{"formula": "Al₅Ni₂Ti", "sg": "I4/mmm, no. 139", "xc": "HSE06", "computed bandgap energy [eV]": 0.00}
{"formula": "Co₄Nb₃Ge₂Si₂", "sg": "Immm, no. 71", "xc": "MACE-MPA-0 (machine-learned potential)", "arithmetic mean of the Voigt and Reuss shear moduli [GPa]": 111.0, "E_VRH [GPa]": 285.4, "Poisson's ratio (Hill)": 0.286, "aggregate compressional wave velocity VP [km/s]": 6.839, "shear sound speed (polycrystalline) [km/s]": 3.743, "ΘD (elastic) [K]": 520.0}
{"formula": "N", "sg": "P-1", "xc": "PBEsol+D3", "computed direct gap Eg,dir [eV]": 6.932, "expt.": "N2 (Pa-3): optical gap = 8.5 eV (film, 6 K, VUV absorption)"}
{"formula": "TaAg3", "sg": "Fm-3m", "xc": "PBEsol", "volume [Å3/atom]": 16.7}